InGa3Al3As7 in R3m, No. 160, neutral arsenic-on-aluminum antisite (site 3 of 3), 42 atoms per supercell, pure elements as reference / PET-OMat-S+D3(BJ) (machine-learned potential) / E_form 2.12 eV
Mg8TaNb3O18 in P3, No. 143 / HSE06 hybrid DFT / ρ_calc 4.868 g/cm3 / average nearest-neighbor distance 1.956 angstrom / a 5.149 angstrom / lattice parameter c 13.99 angstrom / average distance between Ta and its 6 nearest neighbours 2.002 angstrom / average distance between Nb and its 6 nearest neighbours 2.001 angstrom
Ru2IrSi3 in P4/mmm, No. 123, (110) face, 8.3 Å thick film / HSE06 hybrid DFT (remark: doubtful) / mean density of states in a window of roughly ±0.2 eV centred on E_F 0.161 states/eV per atom
cadmium indium oxide in I41/amd, No. 141, vanadium substituting for indium, 1/8 substitution / r2SCAN+D3(BJ)-ATM (remark: doubtful: the moment doesn't fit the electron count, so bands are partly filled on this k-mesh) / M_tot per cell 1.889 μB / maximum site-projected spin moment 1.568 μB
Heusler NbNi2Sn, (110) face, 10.8 Å thick film / DFT (PBEsol) / calculated electronic band gap 0.00 eV [measured: bulk NbNi2Sn (Fm-3m): band gap = 0 eV (a metal, no gap)]
Fe2Pt2PdNi2 in C2/m, No. 12 / MACE-MPA-0 (machine-learned potential) (remark: without LO-TO splitting) / highest phonon wavenumber at q = 0 (without LO–TO splitting) 219 cm^-1
PbAl2S4 in P4/nbm, No. 125 / AM05 / cell volume per atom 23.0 Å³ per atom
Nb5WMn4 in P4/mmm, No. 123, (101) face, 9.0 Å thick film / DFT (PBEsol) / γ_surf 3.14 J/m²
V4C3 in R-3m, No. 166, (10-11) face, 10.0 Å thick film / r2SCAN meta-GGA / mean density of states in a window of roughly ±0.2 eV centred on E_F 0.535 states/eV per atom
CsLaTe2 in R-3m, (11-20) surface, 14.1 Å film / HSEsol / calculated E_g^dir 2.152 eV
Ta3NbV2C3 in Cm, No. 8, neutral tantalum monovacancy (site 3 of 3), 27 atoms per supercell / r2SCAN meta-GGA / mean outward displacement of first-shell atoms from the defect site 0.074 angstrom / maximum atomic displacement in the host lattice 0.092 angstrom
ScHfIrPd in F-43m, No. 216, (110) face, 4.6 Å thick film / HSE06 hybrid DFT (remark: doubtful: it includes the strain energy of another functional's geometry) / γ_surf 1.47 J/m²